{"compound": "wurtzite boron phosphide", "system": "+2% (0001) biaxial strain", "method": "r²SCAN+D3(BJ)", "volume [Å³/atom]": 11.9, "measured": "unstrained BP (F-43m): volume 11.77 Å³/atom (diffraction)"}
{"compound": "hexagonal tungsten carbide", "method": "r²SCAN", "remark": "without LO-TO splitting", "highest zone-center phonon frequency [cm-1]": 619}
{"compound": "LaAuGe", "space_group": "P63mc, hexagonal", "method": "PBE", "remark": "doubtful", "density of states within about 0.2 eV of the Fermi level [states/eV per atom]": 0.250}
{"compound": "MgZnTe2", "space_group": "P-4m2, tetragonal", "method": "LDA", "transverse speed of sound in a polycrystal [km/s]": 1.866, "elastic Debye temperature [K]": 201.3}